Simulation summary

Zn₄ZrBi₂As₂ [P4/mmm] by MACE-MPA-0 (machine-learned potential) → V/N 24 Å³ per atom
YNb [Cm] by PBE → V/N 25 Å³ per atom
GeSi₂O₆ [C2], (001) in-plane biaxial strain of -1% by PET-MAD-S 1.6 (machine-learned potential) → V/N 13 Å³ per atom
K₂AuAlI₆ [P4/mmm] by PBE → V/N 39 Å³ per atom
IrAgNiAl9 [P4mm] by MACE-MPA-0 (machine-learned potential) → V/N 15 Å³ per atom
ReZn [Pm3̄m] by PBE → V/N 14 Å³ per atom
Ba₃MgNb₂O₉ (barium magnesium niobium oxide) [P3̄m1] by BLYP → V/N 15 Å³ per atom [observed: volume = 13.64 Å³/atom (diffraction)]
SnWO₅ [Pmm2], under an applied pressure of 4 GPa by r2SCAN → V/N 14 Å³ per atom
Zr₂PO [R3̄m], under an applied pressure of 7.5 GPa by LDA → V/N 14 Å³ per atom
YInN₂ [P4/mmm], (001) in-plane biaxial strain of +2% by PET-OMat-S (machine-learned potential) → V/N 14 Å³ per atom
B2 LaAg by r2SCAN → V/N 28 Å³ per atom [observed: volume = 26.58 Å³/atom (diffraction)]
rock-salt tin monophosphide [Fm3̄m] by WC → V/N 21 Å³ per atom
La4FeCuO8 [Cmmm], +0.8% biaxial strain in the (010) plane by PET-OMat-S (machine-learned potential) → V/N 15 Å³ per atom
NbO₂ (niobium(IV) oxide) [I4₁/amd], under an applied pressure of 6 GPa by r2SCAN → V/N 11 Å³ per atom [observed: NbO2 (I41/a) at ambient pressure: volume = 11.59 Å³/atom (diffraction)]
ZrSi₂ (zirconium disilicide) [Cmcm], (001) in-plane biaxial strain of +2.4% by PBE → V/N 17 Å³ per atom [observed: unstrained ZrSi2 (Cmcm): volume = 16.71 Å³/atom (diffraction)]
Pb₂SrIrO₆ [Fm3̄m] by PBEsol → V/N 15 Å³ per atom